Simulation summary

PBE+D3(BJ) run on wurtzite carborundum, C(Si)[0] center, 36-atom host supercell, C-rich regime (remark: doubtful: it includes the strain energy of another functional's geometry) finished: defect formation enthalpy ΔHf = 3.30 eV
PBE run on SnGe in F-43m finished: volume per atom = 29.9 Å³ per atom
PBEsol run on rutile stannic oxide(001) surface, 9.6 Å slab finished: conduction band minimum below the vacuum level = 5.98 eV; vs experiment: SnO2 (P42/mnm): electron affinity = 4.8 eV
PBE run on Fe2P-type Pt2Ge in P-62m finished: unit-cell edge length a = 6.809 Å, cell length c = 3.547 Å, calculated density = 16.19 g cm⁻³, ⟨dNN⟩ = 2.515 Å, shortest nearest-neighbor distance = 2.462 Å; vs experiment: a = 6.68, c = 3.53 Å (Fe2P type)
AM05 run on TlTiPSe5 in C2/m finished: calculated energy band gap = 0.80 eV
PET-MAD-S 1.6 (machine-learned potential) run on MgPdPt2N3F3 in Pm finished: arithmetic mean of the Voigt and Reuss shear moduli = 31.52 GPa, Young's modulus (Voigt–Reuss–Hill average) = 84.65 GPa, largest normal-mode wavenumber at the simulation cell's Brillouin-zone center = 801.0 cm⁻¹
PBE run on ZrHfO4 in I-4m2, (100) surface, 4.0 Å film finished: ⟨dNN⟩ = 2.007 Å, distance between the top and bottom atomic planes of the slab = 3.845 Å, shortest nearest-neighbor distance = 1.946 Å
LDA run on chalcopyrite MgSiP2 in I-42d, (110) surface, 8.1 Å film finished: calculated energy band gap = 1.07 eV; vs experiment: bulk MgSiP2 (chalcopyrite, I-42d): band gap = 2.03 eV
PBE+D3(BJ) run on vacancy-ordered double perovskite cesium hexabromotellurate finished: volume per atom = 36.6 Å³ per atom; vs experiment: volume = 35.71 Å³/atom (diffraction)
HSE06 run on Pb3ZrTi2O9 in Pm finished: calculated max. energy gap near EF = 3.326 eV, calculated energy of the lowest unoccupied state relative to the highest occupied state = 3.326 eV
LDA run on BiSbSeTe2 in R3m, sheet, 2 layers finished: cleavage energy = 0.30 J/m²
PBEsol run on Pt3Pd2 in C2/m (remark: doubtful) finished: density of states within about 0.4 eV of the Fermi energy = 1.500 states/eV per atom
optB88-vdW run on β-trisilicon tetranitride(0001) surface, 4.4 Å slab finished: valence band maximum below the vacuum level = 6.04 eV
optB88-vdW run on T′-lanthanum copper oxide(100) surface in I4/mmm, 7.9 Å slab finished: work function φ = 4.79 eV
PBE run on Ga3BP4 in P-43m (remark: doubtful: it includes the strain energy of another functional's geometry) finished: BP–GaP mixing energy (F-43m endmembers as reference) = 140.3 meV atom⁻¹
PBE run on ZrSnSe4 in Imma finished: calculated energy band gap = 0.00 eV
LDA run on Ga3AlAsP2Sb in Aem2, Si(Al) center, 1-in-4 replacement (remark: doubtful: it includes the strain energy of another functional's geometry) finished: energy of substitution = 1.64 eV
MACE-MPA-0 (machine-learned potential) run on Fe3Pt6NiAg2 in C2/m finished: arithmetic mean of the Voigt and Reuss shear moduli = 74.52 GPa, Young's modulus (Voigt–Reuss–Hill average) = 198.4 GPa, largest normal-mode wavenumber at the simulation cell's Brillouin-zone center = 213.3 cm⁻¹, FePt2Ni–FePt2Ag mixing energy (P4/mmm endmembers as reference) = 9.669 meV atom⁻¹, Poisson's ratio νH in the Hill approximation = 0.331, longitudinal sound velocity vl (polycrystalline) = 4.427 km s⁻¹
PBEsol run on PdNi(11-20) surface in R-3m, 4.0 Å slab finished: density of states within about 0.2 eV of the Fermi energy = 1.842 states/eV per atom, spin polarization ratio near the Fermi energy = -74.87 %, maximum spin magnetic moment on a single atom = 0.955 μ_B
PBE run on TiZrPTe2, v(Te)[0] center (next to 1 Ti and 2 Zr) in a sheet, supercell of 20 atoms finished: vertical distance between the top and bottom atoms = 6.615 Å, average outward displacement of the defect's nearest neighbors = 0.078 Å, greatest distance moved by any host atom = 0.147 Å
PET-OMat-S+D3(BJ) (machine-learned potential) run on Sb4SSe2Te3 in Cm finished: arithmetic mean of the Voigt and Reuss shear moduli = 18.51 GPa, Young's modulus (Voigt–Reuss–Hill average) = 47.06 GPa, Poisson's ratio νH in the Hill approximation = 0.271
LDA run on PtAg2Au3 in P4mm finished: calculated energy band gap = 0.00 eV
PBE run on HfPtBi in I4mm (remark: without LO-TO splitting) finished: highest Γ-point phonon frequency = 144 cm⁻¹
LDA run on CsCl-type LiAg(110) surface in Pm-3m, 8.9 Å slab finished: density of states within about 0.2 eV of the Fermi energy = 0.314 states/eV per atom